First-principles data

crystal	symmetry	case	functional	remark	result	measured
RbNbF₃	Pm-3m	at 8 GPa	PBE	-	unit cell dimension a 4.236 angstrom; density 5.144 g/cm^3; nearest-neighbor distance averaged over all atoms 2.293 angstrom; shortest center-to-vertex distance in the F coordination polyhedron 2.118 angstrom; distance from F to its farthest first-shell neighbor 2.118 angstrom; relative change in volume ΔV/V_0 -8.757 %	-
MoSTe	R3m	at 4 GPa	LDA	doubtful: the gap is so narrow that the bands may be crossed or inverted	calculated minimum vertical band gap 1.661 eV	-
ZnBi2Te4	-	sheet	PBE	-	hole conductivity effective mass (directional harmonic mean) 0.399 m_0	-
AgCuSn	P3m1	on the lattice of AgCuAl	PBE	doubtful	mean carrier speed at the Fermi energy 10.55 10⁵ m/s	-
NaBaCrO₃	Cmce	-	PBE+U	-	formation energy -2.22 eV per atom	-
CaHgF₄	Cmmm	-	SevenNet-l3i5 (machine-learned potential)	-	V/N 17.1 Å^3/atom	-
AlCu	Pm-3m	at 4 GPa	LDA	-	calculated E_gap 0.00 eV	AlCu (body-centered orthorhombic) at ambient pressure: band gap = 0 eV (metallic, no gap)
Sr₂TiIrO₆	I4/m	-	MACE-MPA-0 (machine-learned potential)	-	formation energy -2.54 eV per atom	-
ordered Cd₀.₅Hg₀.₅S₀.₅Se₀.₅	P3m1	-3% biaxial strain in the (0001) plane	PET-OMAD-S (machine-learned potential)	-	lowest zone-centre optic mode frequency (negative when imaginary) 23.83 1/cm	-
cubic arsenic(III) oxide	-	-	r2SCAN+D3(BJ)	-	Poisson's ratio (Voigt–Reuss–Hill average) 0.183; speed of sound (longitudinal, polycrystalline) 2.713 km s⁻¹; polycrystalline transverse sound velocity 1.691 km s⁻¹; Debye temperature from elastic wave velocities 219.1 K	As2O3 (amorphous): Poisson's ratio = 0.32; As2O3 (phase not stated): Debye temperature = 140 K (calorimetric)
2H-tungsten diselenide	-	-	HSE06	-	calculated E_gap 1.44 eV	band gap = 1.2 eV (indirect)
Pd₃Nb₂Se₈	Pbam	+1% biaxial strain in the (001) plane	r2SCAN	-	unit cell dimension a 11.12 angstrom; b lattice parameter 15.54 angstrom; c-axis length 3.586 angstrom; density 6.091 g/cm^3; nearest-neighbor distance averaged over all atoms 2.481 angstrom; shortest center-to-vertex distance in the Se coordination polyhedron 2.451 angstrom	-
ordered Sn₀.₅Si₀.₅O₂	Pmn2₁	-	PBEsol	-	effective mass of electrons 0.29 m_0	-
MgMnF₄	Cmmm	+3% uniaxial strain along [010]	PBE	-	V/N 12.8 Å^3/atom	-
Sc2InAlN4	Pmmm	-	PBEsol	-	lowest zone-centre optic mode frequency (negative when imaginary) -52.60 1/cm	-
hexagonal vanadium diboride	-	-	PET-OMat-S (machine-learned potential)	-	V/N 7.9 Å^3/atom	volume = 7.82 Å³/atom (diffraction)